{"compound": "InK5Se4", "space_group": "P21/m", "method": "HSE06", "computed band-gap energy [eV]": 2.53}
{"compound": "B3 MgTe", "method": "HSE06+D3", "computed band-gap energy [eV]": 3.49, "lab value": "band gap 3.4 eV (zincblende, direct, low temperature)"}
{"compound": "BeGeF6", "space_group": "R-3", "method": "HSE06", "computed band-gap energy [eV]": 8.60}
{"compound": "Bi3Ni2Zr2K", "space_group": "P-3m1", "method": "HSE06", "computed band-gap energy [eV]": 0.00}
{"compound": "SbSiSe3", "space_group": "R-3", "method": "r²SCAN+rVV10", "computed band-gap energy [eV]": 0.73}
{"compound": "Ag2MgGeTe4", "space_group": "Pc", "method": "r²SCAN+rVV10", "computed band-gap energy [eV]": 0.81}
{"compound": "Al10MgCa4C10", "space_group": "P3m1", "method": "r²SCAN", "computed band-gap energy [eV]": 0.90}
{"compound": "In2MgTe4", "space_group": "I-4", "method": "HSE06", "computed band-gap energy [eV]": 2.03}
{"compound": "PdNi3O8", "space_group": "R-3m", "method": "r²SCAN", "computed band-gap energy [eV]": 1.53}
{"compound": "Ge2SeS", "space_group": "P21/m", "method": "HSE06", "computed band-gap energy [eV]": 1.54, "lab value": "Ge2SeS (alloy, Pnma): band gap 1.28 eV (optical absorption)"}
{"compound": "CaB2C16", "space_group": "C2/m", "method": "r²SCAN", "computed band-gap energy [eV]": 0.00}
{"compound": "SnZnCaP2", "space_group": "P63mc", "method": "r²SCAN+rVV10", "computed band-gap energy [eV]": 0.38}
{"compound": "RhIr3S6", "space_group": "R3", "method": "HSE06", "computed band-gap energy [eV]": 1.83}
{"compound": "Ga2BaSi4", "space_group": "Fddd", "method": "HSE06", "computed band-gap energy [eV]": 0.00}
{"compound": "Sn23Hg4", "space_group": "I-43m", "method": "r²SCAN+rVV10", "computed band-gap energy [eV]": 0.92}
{"compound": "ZnCo3Te4", "space_group": "P-43m", "method": "r²SCAN", "computed band-gap energy [eV]": 0.79}